Simulation summary

Within mBEEF, Hf$_2$NaN$_3$ (#164) is found to have a volume per atom of 12.3 Å³ per atom. Within DFT-r2SCAN, MoVTi$_2$N$_2$ (#44) is found to have an a of 4.026 angstrom, a lattice constant b of 4.245 angstrom, a lattice parameter c of 8.344 angstrom, a crystal density of 6.304 g/cm^3, a mean NN distance of 2.002 angstrom and a shortest Ti–neighbor distance in the first coordination shell of 2.010 angstrom. zinc-blende HgTe was studied in MN15, where its theoretical smallest direct gap equals 0.907 eV. Measurements on it find a band gap of 0 eV (a semimetal, at an unstated temperature). Within DFT-HSE06, AlInB$_2$N$_4$ (#6) (with the lattice vectors of GaAlB$_2$N$_4$) is found to have a theoretical smallest direct gap of 4.080 eV. Within MACE-MPA-0 (machine-learned potential), AgPt$_3$Ru$_2$ (#123) is found to have a ΔH$_f$ of 0.05 eV per atom. Within DFT (LDA), Ti4GaO2S (P-6m2) is found to have a DOS near E$_F$ (about ±0.2 eV) of 0.779 states/eV per atom. Within DFT-HSE06, SnO$_2$ (#122) is found to have a volume per atom of 23.3 Å³ per atom. When SnO2 (P42/mnm) is measured, the volume is 11.92 Å³/atom (diffraction). Within DFT-r2SCAN, GaCu$_3$ (#139) is found to have a DOS near E$_F$ (about ±0.2 eV) of 0.282 states/eV per atom and an average v$_F$ of 11.58 10⁵ m/s. AgRhMg$_4$ (#123) was studied in N12, where its lowest zone-centre optic mode frequency (negative when imaginary) equals 77.67 cm-1. zinc metaborate (Cccm, No. 66) was studied in DFT-r2SCAN (remark: doubtful), where its direction-averaged hole mass m$_h$ (harmonic mean) equals 4.666 mₑ. CuV$_7$ (#229) was studied in DFT-r2SCAN, where its volume per atom equals 13.0 Å³ per atom. Within DFT-HSE06, CaAgSbO$_4$ (#82) (remark: doubtful: it relaxed to a cell whose proportions differ from the given one's by over 8%) is found to have a theoretical smallest direct gap of 3.079 eV and a direction-averaged hole mass m$_h$ (harmonic mean) of 6.161 mₑ. NiAs-type TiAs (at a pressure of 2 GPa) was studied in vdW-DF3-opt1, where its volume per atom equals 17.1 Å³ per atom. LiCuGa2Se3S (Cm) was studied in DFT-r2SCAN, where its average electron effective mass equals 0.17 mₑ. AsAt$_3$ (#148) was studied in rVV10, where its lowest zone-centre optic mode frequency (negative when imaginary) equals 31.63 cm-1. Al$_6$Ga$_2$Mn (#189) was studied in MACE-MPA-0 (machine-learned potential), where its lowest zone-centre optic mode frequency (negative when imaginary) equals 91.37 cm-1. AuPdCa$_2$ (#38) was studied in DFT (LDA), where its DOS near E$_F$ (about ±0.2 eV) equals 0.415 states/eV per atom and its average v$_F$ equals 5.560 10⁵ m/s. Within DFT-HSE06, ZnHgSn2P3Sb (P1) is found to have a volume per atom of 26.1 Å³ per atom. Within DFT-r2SCAN, Ti2MoRu (P4/mmm) is found to have a DOS near E$_F$ (about ±0.2 eV) of 0.779 states/eV per atom and an average v$_F$ of 4.983 10⁵ m/s. Within BEEF-vdW, HgNa$_2$Br$_2$Cl$_2$ (#65) (remark: doubtful: the cell and its end members may not have kept one structure) is found to have a mixing energy relative to Na$_2$HgBr$_4$ and Na$_2$HgCl$_4$ in the Cmmm structure of -16.08 meV/atom. Zn$_2$Si (#225) (+1% biaxial strain parallel to (001)) was studied in PET-MAD-S 1.6 (machine-learned potential), where its volume per atom equals 17.0 Å³ per atom. Within DFT-PBEsol, gahnite (Al$_2$ZnO$_4$) (ε_[111] = -1.5%, uniaxial) is found to have a lowest zone-centre optic mode frequency (negative when imaginary) of 188.2 cm-1, a mean electronic dielectric constant ε$_∞$ of 3.475, a n$_∞$ (orientational average) of 1.864 and an extraordinary minus ordinary refractive index of -0.011. Experimentally, unstrained Al2ZnO4 (spinel, Fd-3m) has a refractive index of 1.805 (at 589 nm, artificial). Al$_2$AsSb (#160) was studied in DFT-PBEsol, where its v$_t$ (polycrystal) equals 2.870 km s⁻¹ and its Debye temperature derived from elastic moduli equals 320.8 K. MoFe4 (Fmmm) was studied in LDA (VWN), where its DOS near E$_F$ (about ±0.4 eV) equals 0.901 states/eV per atom, its degree of spin polarisation around E$_F$ equals 10.88 % and its maximum site-projected spin moment equals 2.454 μB. Within DFT-HSE06, SnGe7C4 (P3m1) is found to have a theoretical VBM–CBM gap of 0.00 eV. Within DD-RSH-CAM, NbTaGa$_2$Ba$_2$O$_{10}$ (#2) is found to have a theoretical VBM–CBM gap of 6.07 eV. zinc-blende SiGe (F-43m) was studied in PET-OMAD-S (machine-learned potential), where its volume per atom equals 21.2 Å³ per atom. Within DFT-r2SCAN, K$_2$I$_3$Br (#12) (remark: doubtful) is found to have an average electron effective mass of 0.90 mₑ. Within DFT-r2SCAN, AlHf$_4$B$_2$Te (#187) is found to have a DOS near E$_F$ (about ±0.2 eV) of 0.422 states/eV per atom. ZrTa$_5$CN$_2$ (#156) was studied in DFT-PBEsol, where its B$_0$ equals 263 GPa. Sn$_2$S$_3$Se (#46) (-1% biaxial strain parallel to (001)) was studied in DFT (LDA), where its theoretical smallest direct gap equals 0.521 eV. Within DFT-HSE06, Pb$_4$GaZnCo$_6$ (#191) (remark: doubtful: the cell isn't fully relaxed) is found to have a theoretical VBM–CBM gap of 0.00 eV.